Simulation summary

[r²SCAN] ScPt2Zn3 [P6/mmm], +0.5% biaxial strain in the (0001) plane: V/N = 16.2 Å3/atom
[vdW-DF-cx] Ca1 F6 Ti1 [Fm3̄m]: V/N = 17.8 Å3/atom [measured: Ca1 F6 Ti1 (R-3m): volume = 16.99 Å³/atom (diffraction)]